Cr$_{5}$Se$_{8}$ (C2/m, no. 12) was studied in r2SCAN, where its G equals 27 GPa and its Young modulus equals 66 GPa. Within r2SCAN, TiNbAl2 (I4/mmm) is found to have a G of 70 GPa and a Young modulus of 179 GPa. IrPd$_{12}$Pt$_{3}$Sb$_{16}$ (P$\bar{3}$m1, no. 164) was studied in r2SCAN, where its E$_{f}$ equals -0.41 eV atom⁻¹. Within r²SCAN+rVV10, Mg$_{3}$SiO (P4/mbm, no. 127) is found to have a volumetric mass density of 2.66 g cm⁻³, a signed distance to the hull of all other phases (positive above) of 196 meV per atom, a cohesive energy (E$_{coh}$) of 3.76 eV atom⁻¹ and a DOS(E$_{F}$) of 0.03 per eV per atom. Sb$_{2}$Te$_{3}$ (P$\bar{3}$c1, no. 165) was studied in r²SCAN+rVV10, where its volumetric mass density equals 6.08 g cm⁻³, its signed distance to the hull of all other phases (positive above) equals 15 meV per atom and its cohesive energy (E$_{coh}$) equals 2.74 eV atom⁻¹. Measurements on Sb2Te3 (R-3m) find a density of 6.49 g/cm³ and a cohesive energy of 2.53 eV per atom (heats of formation). Within r2SCAN, a (11$\bar{1}$)-oriented YMg$_{5}$Zn$_{14}$O(OH)$_{20}$F$_{19}$ surface (P1, no. 1) is found to have a surface energy σ of 0.54 J m-2. The (110) surface of AlPSeS3 (P-4) was studied in HSE06, as a correction to r²SCAN+rVV10, where its ionization energy of the lowest-energy surface (HSE06) equals 7.26 eV and its electron affinity (EA) from the HSE06 hybrid functional equals 4.51 eV. Within PBEsol, Al3GeP2 (I-4m2) is found to have a B$_{0}$ of 75 GPa. Within r²SCAN+rVV10, the neutral tellurium vacancy (V$_\text{Te}$) in CsBiTe$_{2}$ (R$\bar{3}$m, no. 166) is found to have a change in total cell magnetization due to one vacancy of 0.00 μB. Within r²SCAN+rVV10, Hg$_{11}$TcTe$_{4}$S$_{8}$ (P1, no. 1) is found to have a volumetric mass density of 7.55 g cm⁻³, a signed distance to the hull of all other phases (positive above) of 155 meV per atom, a cohesive energy (E$_{coh}$) of 2.17 eV atom⁻¹ and a DOS(E$_{F}$) of 0.02 per eV per atom. a (112)-oriented NbGa$_{3}$ surface (I4/mmm, no. 139) (slab: large) was studied in r2SCAN, where its r2SCAN-calculated hydrogen adsorption energy ΔE_H equals -0.35 eV, its r2SCAN-calculated nitrogen adsorption energy ΔE_N equals -0.66 eV and its E$_{ads}$(H) − E$_{ads}$(N) (r2SCAN) equals 0.31 eV. AgReO$_{4}$ (I4$_{1}$/a, no. 88) was studied in G0W0 with spin-orbit coupling, where its computed electronic band gap equals 3.75 eV. Within r2SCAN, ordered Ba$_{0.5}$Ca$_{1.5}$Os$_{3}$Si$_{3}$ (P4mm, no. 99) is found to have a cell volume per atom of 19.7 A^3/atom. Within HSE06, Zn3WN4 (P-43m) is found to have a computed direct band gap of 3.64 eV and a volumetric mass density of 7.40 g cm⁻³. CoMoTeO$_{6}$ (P2$_{1}$2$_{1}$2, no. 18) was studied in r²SCAN+U+rVV10, where its cell volume per atom equals 12.8 A^3/atom. In experiments on it, the volume is 13.04 Å³/atom (298 K, diffraction). Within r2SCAN, Hf3Cd2N2 (R-3m) is found to have a cell volume per atom of 15.8 A^3/atom. ZnBe$_{2}$O$_{3}$ (Cmc2$_{1}$, no. 36) was studied in r²SCAN+rVV10, where its cell volume per atom equals 8.1 A^3/atom. Within r2SCAN, a (114)-oriented TiAl3-type VPt$_{3}$ surface is found to have a work function of 4.98 eV. a (010)-oriented AgBi$_{5}$Ta$_{4}$O$_{18}$ surface (Pmc2$_{1}$, no. 26) was studied in r2SCAN, where its surface energy σ equals 1.03 J m-2. Within r2SCAN, the (100) surface of Ni4IrPd3 (P4/mmm) is found to have a surface energy σ of 1.91 J m-2. Within r²SCAN+rVV10, MgZn$_{2}$In$_{4}$Al$_{3}$SnSbN$_{12}$ (P1, no. 1) is found to have a volumetric mass density of 5.84 g cm⁻³, a signed distance to the hull of all other phases (positive above) of 31 meV per atom and a cohesive energy (E$_{coh}$) of 4.33 eV atom⁻¹. a (11$\bar{2}$0)-oriented Ba$_{3}$TiSnS$_{7}$ surface (P6$_{3}$, no. 173) was studied in r²SCAN+rVV10, where its surface energy σ equals 0.57 J m-2. CuMg$_{30}$GaV$_{16}$O$_{72}$ (P3, no. 143) was studied in HSE06, where its computed E$_{g}$^SOC equals 2.03 eV. CsK$_{6}$Lu$_{7}$Hf$_{5}$O$_{24}$ (P$\bar{1}$, no. 2) was studied in r2SCAN, where its B$_{0}$ equals 59 GPa.